Within r2SCAN, CaAu6Si2 (P4/mmm) is found to have a density of 12.85 g cm⁻³, a formation energy ΔEcp relative to the most competing phases of 2 meV atom⁻¹, an atomisation energy per atom of 3.87 eV/atom and a density of states at the Fermi energy of 0.28 per eV per atom.

Within r²SCAN+rVV10, monoclinic BaS5Th2 (P21/c, monoclinic) is found to have a density of 6.34 g cm⁻³, a formation energy ΔEcp relative to the most competing phases of -54 meV atom⁻¹ and an atomisation energy per atom of 6.21 eV/atom.

Within HSE06, tetragonal S4SiZn2 (I-4, tetragonal) is found to have a cell volume per atom of 20 Å^3/atom.

Within r²SCAN+rVV10, LiInSe2 (Pna21) is found to have a calculated electronic band gap of 2.1 eV. As measured, LiInSe2 (Pna21) has a band gap of 2.83 eV (300 K, UV-vis-NIR transmission).

triclinic Fe9Ga2O12 (P-1, triclinic) was studied in r²SCAN+U, where its lowest Γ-point optical vibrational wavenumber equals 121 cm⁻¹.

Within HSE06+D3, 1T-GeS2 (P-3m1) is found to have a calculated minimum direct energy gap of 2.11 eV, a density of 4.04 g cm⁻³ and a formation energy ΔEcp relative to the most competing phases of 93 meV atom⁻¹. Experimentally, GeS2 (orthorhombic, Fdd2) has a density of 3.01 g/cm³.

Dy2Ni3Ga5 (Ibam) was studied in r2SCAN, where its enthalpy of formation equals -0.7 eV/atom.

Sc6VO12 (R-3) was studied in r2SCAN, where its cell volume per atom equals 11 Å^3/atom.

B20 FeSi was studied in r2SCAN, where its percentage of the positive CTE contribution offset by negative-Grüneisen modes at 300 K (r2SCAN) equals 0.00 %, its orientationally averaged coefficient of linear thermal expansion αL at 300 K from fully quasiharmonic r²SCAN calculations equals 8.7 ppm/°C and its isochoric thermal pressure coefficient with all vibrational modes fully excited (r2SCAN) equals 5.41 MPa/K. Experimentally, FeSi (P213) has a linear thermal expansion coefficient of 15.7 10⁻⁶/K (polycrystal, 273 K, dilatometry).

Within r²SCAN+rVV10, orthorhombic Cu2RbTaTe4 (Ama2, orthorhombic) is found to have a net magnetization of 0.0 Bohr magnetons per atom.

Within r²SCANh, ZnBe2Te3 (Cc) is found to have a static dielectric constant ε0 of 9.

Within r2SCAN, the (10-1) facet of monoclinic Ba2Se4Si (P21/m, monoclinic) is found to have an ionization potential (IP) of 4.4 eV.

The (11-20) surface of AuSiP (R3m) was studied in r²SCAN+rVV10, where its surface formation energy equals 1.1 J m-2.

Within an optimally tuned hybrid (PBE-based, with a spin-orbit correction), chalcopyrite As2BeGe is found to have a calculated lowest direct band gap minus fundamental band gap from the optimally tuned hybrid of 0.42 eV.

orthorhombic Cu2Se2SiTe2Zn (Fmm2, orthorhombic) (temperature: 300, mass of: Zn, mass: 112.4) was studied in Boltzmann equation in r²SCAN+rVV10, with Zn's mass set to 112.4, where its relative coherence contribution to the lattice thermal conductivity at 300 K (BTE, r2SCAN, one element's mass changed) equals 1.78 %, its 4-phonon to total scattering rate ratio τ_4ph⁻¹/τ_tot⁻¹ for heat-carrying modes with one element's mass rescaled (phonon BTE, r2SCAN, 300 K) equals 13.3 %, its mean free path Λ50 at which the normalized cumulative κ_lat reaches 0.5 (r²SCAN BTE, one element's mass modified, T = 300 K) equals 135.6 nm, its a-axis lattice thermal conductivity κ_lat at 300 K with mass substitution on one element (r2SCAN, phonon BTE) equals 5.14 W m-1 K-1, its κL along b at 300 K (r2SCAN, phonon BTE, modified mass for one element) equals 5.83 W m-1 K-1 and its c-axis lattice thermal conductivity at 300 K from the Boltzmann transport equation in r2SCAN with the atomic mass of one element altered equals 4.95 W m-1 K-1.

Within Boltzmann equation in r²SCAN, tetragonal AsNdO4 (I41/a, tetragonal) is found to have a wave-like tunneling fraction of the lattice thermal conductivity at 300 K from the Boltzmann transport equation with r2SCAN of 2.69 %, a κL,max/κL,min at 300 K (r2SCAN, BTE) of 1.38, a lattice thermal conductivity along the least conductive direction at 300 K (BTE, r2SCAN) of 6.83 W m-1 K-1, a r2SCAN Boltzmann-equation mean phonon linewidth relative to frequency at 300 K of 1.16 %, a directionally averaged lattice thermal conductivity κL at 300 K from the r2SCAN phonon BTE of 8.56 W m-1 K-1 and a direction-averaged κL (r2SCAN, 300 K, 20 nm grains) of 3.42 W m-1 K-1.